MgCd$_2$Cl$_6$ [C2/m, monoclinic] was studied in HSE06 (remark: doubtful: it includes the strain energy of another functional's geometry), where its formation enthalpy equals -1.5 eV per atom.
Within PBEsol, Fe$_5$Co$_3$PtNi [P4mm, tetragonal] (uniaxial strain ε = -1% along [110]) is found to have an a of 2.673 Å, a cell parameter along the c axis of 15.97 Å, a volumetric mass density of 10.33 g/cm^3, a nearest-neighbor distance averaged over all atoms of 2.434 Å, a minimum distance from Pt to its nearest neighbors of 2.653 Å and a longest Pt bond length in the first coordination shell of 2.673 Å.
Within r2SCAN, Y$_2$Zr$_2$O$_7$ [Fd-3m, cubic] (uniaxial strain ε = +1.2% along [001]) is found to have a computed band gap of 3.4 eV.
Within r2SCAN, Ni$_3$O [P6$_3$22, hexagonal] (remark: doubtful) is found to have a wavenumber of the lowest-lying optical phonon at the Brillouin zone centre (negative if imaginary) of -86.17 cm^-1.
Ir$_3$Ge [Fm-3m, cubic] was studied in HSE06, where its near-Fermi-level density of states (DOS, window half-width ≈ 0.2 eV) equals 0.936 states/eV per atom and its mean Fermi velocity ⟨v$_F$⟩ equals 3.447 10⁵ m/s.
Within DD-PBE0, C6H18N8O6Se2 [P-1] is found to have a computed smallest direct gap of 5.282 eV.
Mg$_2$Pb$_2$SSe$_3$ [P3m1, trigonal] was studied in HSE06, where its a equals 4.307 Å, its cell parameter along the c axis equals 15.55 Å, its volumetric mass density equals 4.867 g/cm^3 and its nearest-neighbor distance averaged over all atoms equals 2.667 Å.
Within HSE06+D3, BiN$_9$ [R-3, rhombohedral] is found to have a volumetric mass density of 3.803 g/cm^3, a nearest-neighbor distance averaged over all atoms of 1.275 Å, an a of 7.151 Å, a cell parameter along the c axis of 19.82 Å and an average Bi-site bond length (3 nearest neighbors) of 2.294 Å.
Ta$_7$Co [Im-3m, cubic] was studied in HSE06, where its mean atomic volume equals 17 Å^3/atom.
Within r2SCAN, MgAg$_2$TiSe$_4$ [I-4, tetragonal] is found to have a formation enthalpy of -0.9 eV per atom.
Within r2SCAN, titanite-type CaGe$_2$O$_5$ [C2/c, monoclinic] is found to have a computed smallest direct gap of 3.381 eV.
TaMoSi$_2$C$_4$ [P3m1, trigonal] was studied in r2SCAN, where its volumetric mass density equals 6.608 g/cm^3, its nearest-neighbor distance averaged over all atoms equals 1.946 Å, its a equals 3.162 Å, its cell parameter along the c axis equals 11.06 Å and its average Ta-site bond length (4 nearest neighbors) equals 2.062 Å.
Within PBEsol, SrSn$_3$Ti$_4$O$_{12}$ [Amm2, orthorhombic] is found to have a formation enthalpy of -2.6 eV per atom.
Within HSE06, TcPt$_3$O$_6$ [Cmmm, orthorhombic] is found to have a formation enthalpy of -0.5 eV per atom.
InGaN$_2$ [P3m1, trigonal] was studied in PBEsol, where its mean atomic volume equals 13 Å^3/atom.
Within rVV10, Ge20H46N2O2Zn2 [P-1] is found to have a formation enthalpy of 0.0 eV per atom.
Within r²SCAN+D3(BJ), Mo$_3$VS$_7$Te [Pm, monoclinic] is found to have a formation enthalpy of -0.9 eV per atom.
TiNbNi2Zn2 [P-3m1] (-0.75% biaxial strain in the (0001) plane) was studied in WC, where its near-Fermi-level density of states (DOS, window half-width ≈ 0.2 eV) equals 0.469 states/eV per atom.
Ba$_2$RuPbS$_6$ [P4/mmm, tetragonal] was studied in MACE-MPA-0 (machine-learned potential) (remark: without LO-TO splitting), where its maximum zone-center phonon frequency (no LO-TO splitting) equals 368 cm^-1.
RbSnBi [P6$_3$mc, hexagonal] was studied in PBEsol, where its formation enthalpy equals -0.3 eV per atom.
Within MACE-MPA-0 (machine-learned potential), FeWO$_4$ [P-1, triclinic] is found to have a mean atomic volume of 12 Å^3/atom. Experiment gives FeWO4 (P2/c) a volume of 11.13 Å³/atom (diffraction).
wurtzite HgTe [P63mc] was studied in Stillinger-Weber (force field), where its compression modulus equals 42 GPa. Experimentally, HgTe (zincblende, F-43m) has a bulk modulus of 43 GPa.
Within optB88-vdW, ReMo$_3$SSe$_7$ [Pm, monoclinic] (remark: doubtful: it includes the strain energy of another functional's geometry) is found to have a formation enthalpy of -0.6 eV per atom.
TaNb$_3$B$_4$ [Pm-3m, cubic] was studied in LDA, where its near-Fermi-level density of states (DOS, window half-width ≈ 0.2 eV) equals 0.217 states/eV per atom.